Computed values

| formula | space group | case | observed | method | remark | result |
|---|---|---|---|---|---|---|
| InAg4Au | C2/m, No. 12 | - | - | HSE | - | theoretical electronic band gap 0.00 eV |
| Pd3RhAs8 (0001) surface | R-3, No. 148 | 6.9 Å film | - | LDA | doubtful: it includes the strain energy of another functional's geometry | surface formation energy 1.49 J/m2 |
| TlSe-type GaInTe2 | - | Be_{Ga} center, 1 in 8 | - | BEEF-vdW | doubtful: it includes the strain energy of another functional's geometry | substitution energy 0.78 eV |
| LaYAgCu | P4mm | (110) surface, 10.0 Å film | - | HSE | - | theoretical electronic band gap 0.00 eV |
| β-Mn-type Al2Mo3C | - | W_{Mo} center, 1 in 12 | - | r²SCAN+SOC | - | DOS within ~0.4 eV of E_F 0.619 states/eV per atom |
| Sr2IrGe | Amm2 | neutral Sr vacancy (next to 4 Ge and 3 Ir), 32-atom cell, from the pure elements | - | GGA-PBEsol | - | formation energy 2.21 eV |
| SnVTiS6 | R3, No. 146 | freestanding sheet, 2 layers | - | rev-vdW-DF2 | doubtful: the cells may differ in a second way, such as a distortion that only some of them made, so their differences needn't come from the stated change | work function 5.99 eV |
| α-PbO2-type MgF2 | - | - | MgF2 (P42/mnm): band gap = 12.4 eV (reflectance) | GW (G0W0@PBEsol) | - | theoretical electronic band gap 11.39 eV |
| Cu2Ni3Co (100) surface | Pmn21, No. 31 | 7.4 Å film | - | HSE | - | theoretical electronic band gap 0.00 eV |
| Al3Zn9Mo2 | P-3m1, No. 164 | - | - | GGA-PBEsol | - | DOS within ~0.4 eV of E_F 0.272 states/eV per atom |
| AlGa2InAs4 | I-4, No. 82 | Al_{In}⁰ center, 32-atom cell, from the pure elements | - | HSE | doubtful: it includes the strain energy of another functional's geometry | formation energy -0.52 eV |
| PtRh2YB | P2/m, No. 10 | La_{Y} center, 1 in 6 | - | GGA-PBEsol | - | substitution energy 0.58 eV |